Crystal & Symmetry & System & expt. & Functional & Remark & Result \\
\hline
SnHfO3 & Pm-3m & - & - & MACE-MPA-0 (machine-learned potential) & - & shear modulus (Hill average) 71.31 GPa; Young's modulus (Hill average) 187.0 GPa; elastic constant C11 312.6 GPa; elastic constant C12 91.57 GPa; elastic constant C44 52.79 GPa; Poisson's ratio (Hill average) 0.311 \\
Cd$_2$Zn$_3$SeTe$_4$ & R3m, no. 160 & - & - & Stillinger-Weber (force field) & - & shear modulus (Hill average) 21.79 GPa; Young's modulus (Hill average) 57.08 GPa; elastic constant C11 82.97 GPa; elastic constant C12 36.01 GPa; elastic constant C13 32.64 GPa; elastic constant C33 81.45 GPa \\
Al4P2AsSb & Pmm2 & - & - & PET-OMat-S (machine-learned potential) & - & shear modulus (Hill average) 38.68 GPa; Young's modulus (Hill average) 97.50 GPa; Poisson's ratio (Hill average) 0.261; Vickers hardness (empirical estimate) 5.840 GPa; longitudinal speed of sound in a polycrystal 6.086 km/s; transverse speed of sound in a polycrystal 3.464 km/s \\
ScGaN$_2$ & P4/mmm, no. 123 & - & - & PBEsol & - & shear modulus (Hill average) 141.7 GPa; Young's modulus (Hill average) 346.9 GPa; elastic constant C11 428.3 GPa; elastic constant C12 72.28 GPa; elastic constant C13 134.1 GPa; elastic constant C33 348.3 GPa \\
Ta$_2$Zr$_2$C$_3$Si & R3m, no. 160 & - & - & PET-OMAD-S (machine-learned potential) & - & shear modulus (Hill average) 90.51 GPa; Young's modulus (Hill average) 235.8 GPa; elastic constant C11 338.8 GPa; elastic constant C12 115.1 GPa; elastic constant C13 144.2 GPa; elastic constant C33 308.4 GPa \\
Ta$_4$InTe$_4$Se$_4$ & F-43m, no. 216 & - & - & PET-MAD-S 1.6 (machine-learned potential) & - & shear modulus (Hill average) 14.18 GPa; Young's modulus (Hill average) 39.05 GPa; elastic constant C11 66.25 GPa; elastic constant C12 46.38 GPa; elastic constant C44 17.99 GPa; Poisson's ratio (Hill average) 0.377 \\
A-type Y2O3 & P-3m1 & - & Y2O3 (Ia-3): shear modulus 65 GPa, Young's modulus 171.5 GPa & PBEsol & - & shear modulus (Hill average) 51.42 GPa; Young's modulus (Hill average) 138.6 GPa; elastic constant C11 259.2 GPa; elastic constant C12 149.5 GPa; elastic constant C13 101.3 GPa \\
Na$_4$PtPd & R-3m, no. 166 & - & - & PBEsol & doubtful & shear modulus (Hill average) 9.10 GPa; Young's modulus (Hill average) 24.04 GPa; elastic constant C11 34.09 GPa; elastic constant C12 15.56 GPa; elastic constant C13 17.48 GPa; elastic constant C33 32.63 GPa \\
TaRu$_3$ & Pm-3m, no. 221 & - & - & PET-OMat-S (machine-learned potential) & - & shear modulus (Hill average) 113.9 GPa; Young's modulus (Hill average) 297.8 GPa; elastic constant C11 354.2 GPa; elastic constant C12 209.0 GPa; elastic constant C44 154.1 GPa; Poisson's ratio (Hill average) 0.307 \\
Y$_3$Sc$_3$AlN$_7$ & R3m, no. 160 & - & - & PET-OMat-S (machine-learned potential) & - & shear modulus (Hill average) 113.5 GPa; Young's modulus (Hill average) 279.7 GPa; elastic constant C11 327.3 GPa; elastic constant C12 111.1 GPa; elastic constant C13 80.68 GPa; elastic constant C33 370.0 GPa \\
Cs$_2$NaInF$_6$ & Fm-3m, no. 225 & - & - & LDA & - & shear modulus (Hill average) 27.83 GPa; Young's modulus (Hill average) 71.15 GPa; elastic constant C11 97.78 GPa; elastic constant C12 31.36 GPa; elastic constant C44 24.73 GPa \\
SnSi7 & P-4m2 & - & - & GFN1-xTB (tight binding) & - & shear modulus (Hill average) 39.00 GPa; Young's modulus (Hill average) 100.9 GPa; elastic constant C11 141.1 GPa; elastic constant C12 39.52 GPa; elastic constant C13 62.70 GPa; elastic constant C33 123.2 GPa \\
zinc-blende HfC & F-43m, no. 216 & - & HfC (Fm-3m): Young's modulus 428 GPa (nanoindentation); HfC (rock salt, Fm-3m): shear modulus 179 GPa & PBE & - & shear modulus (Hill average) 28.21 GPa; Young's modulus (Hill average) 79.96 GPa; energy relative to the rocksalt structure 656.3 meV/atom \\
C40 VSi2 & P6422 & - & shear modulus 147.9 GPa (single crystal, Hill average of measured single-crystal elastic constants), Young's modulus 342.6 GPa (single crystal, Hill average of measured single-crystal elastic constants), C11 357.8 GPa (experimental value quoted from Chu et al. 1996), C12 50.6 GPa (experimental value quoted from Chu et al. 1996), C13 68.1 GPa (experimental value quoted from Chu et al. 1996), C33 422.3 GPa (experimental value quoted from Chu et al. 1996) & PET-OMat-S (machine-learned potential) & - & shear modulus (Hill average) 134.4 GPa; Young's modulus (Hill average) 319.9 GPa; elastic constant C11 345.9 GPa; elastic constant C12 56.38 GPa; elastic constant C13 87.30 GPa; elastic constant C33 406.3 GPa \\
CdS & F-43m & on the lattice of CdSe & unstrained CdS (P63mc): shear modulus 15 GPa, Young's modulus 45 GPa, Poisson's ratio 0.38 & PET-OMAD-S (machine-learned potential) & - & shear modulus (Hill average) 19.04 GPa; Young's modulus (Hill average) 47.82 GPa; elastic constant C11 49.09 GPa; elastic constant C12 24.45 GPa; elastic constant C44 25.48 GPa; Poisson's ratio (Hill average) 0.256 \\
PbSi$_5$N$_8$ & I-4, no. 82 & - & - & PET-MAD-S 1.6 (machine-learned potential) & - & shear modulus (Hill average) 117.4 GPa; Young's modulus (Hill average) 302.9 GPa; elastic constant C11 348.8 GPa; elastic constant C12 192.7 GPa; elastic constant C13 189.0 GPa; elastic constant C33 332.4 GPa \\
Ru & Im-3m & - & Ru (P63/mmc): shear modulus 172 GPa; Ru (hcp, P63/mmc): Young's modulus 431.49 GPa, Poisson's ratio 0.25 (298 K, annealed) & SevenNet-l3i5 (machine-learned potential) & doubtful: the cell is unstable against strain in DFT & shear modulus (Hill average) 43.46 GPa; Young's modulus (Hill average) 123.8 GPa; elastic constant C11 276.0 GPa; elastic constant C12 273.7 GPa; elastic constant C44 139.2 GPa; Poisson's ratio (Hill average) 0.425 \\
BaPb2Bi2 & P-3m1 & - & - & PBE & - & shear modulus (Hill average) 4.31 GPa; Young's modulus (Hill average) 12.18 GPa; elastic constant C11 37.92 GPa; elastic constant C12 33.89 GPa; elastic constant C13 22.23 GPa; elastic constant C33 19.10 GPa \\
Ba$_2$ZrPbO$_6$ & P4/mmm, no. 123 & - & - & PBE & - & shear modulus (Hill average) 76.39 GPa; Young's modulus (Hill average) 190.2 GPa; elastic constant C11 242.2 GPa; elastic constant C12 67.75 GPa; elastic constant C13 66.38 GPa \\
PbGe$_2$Si$_5$ & R3m, no. 160 & - & - & SevenNet-0 (machine-learned potential) & - & shear modulus (Hill average) 9.56 GPa; Young's modulus (Hill average) 27.12 GPa; elastic constant C11 88.51 GPa; elastic constant C12 40.45 GPa; elastic constant C13 41.22 GPa; elastic constant C33 80.76 GPa \\
Li$_2$HfTeO$_6$ & R3, no. 146 & - & - & MACE-MPA-0+D3(BJ) (machine-learned potential) & - & shear modulus (Hill average) 90.76 GPa; Young's modulus (Hill average) 220.2 GPa; elastic constant C11 232.3 GPa; elastic constant C12 43.43 GPa; elastic constant C13 91.55 GPa; elastic constant C33 240.4 GPa \\
MgF$_2$ & Pbcn, no. 60 & - & MgF2 (P42/mnm): shear modulus 53.9 GPa, Young's modulus 110 GPa, Poisson's ratio 0.269; MgF2 (rutile, P42/mnm): longitudinal speed of sound 7.4 km/s (polycrystal), transverse speed of sound 4.14 km/s (polycrystal) & CHGNet 0.3.0 (machine-learned potential) & - & shear modulus (Hill average) 39.38 GPa; Young's modulus (Hill average) 102.2 GPa; highest zone-centre vibration of the computed cell 468.8 cm⁻¹; Poisson's ratio (Hill average) 0.297; longitudinal speed of sound in a polycrystal 6.652 km/s; transverse speed of sound in a polycrystal 3.572 km/s \\
IrZrP$_2$ & P4/nmm, no. 129 & - & - & PBE & - & shear modulus (Hill average) 45.20 GPa; Young's modulus (Hill average) 123.9 GPa; Poisson's ratio (Hill average) 0.370 \\
Zr2Rh4AlBi & R-3m, #166 & - & - & PET-OMAD-S (machine-learned potential) & - & shear modulus (Hill average) 33.46 GPa; Young's modulus (Hill average) 93.34 GPa; elastic constant C11 237.4 GPa; elastic constant C12 146.6 GPa; elastic constant C13 108.1 GPa; elastic constant C33 168.4 GPa \\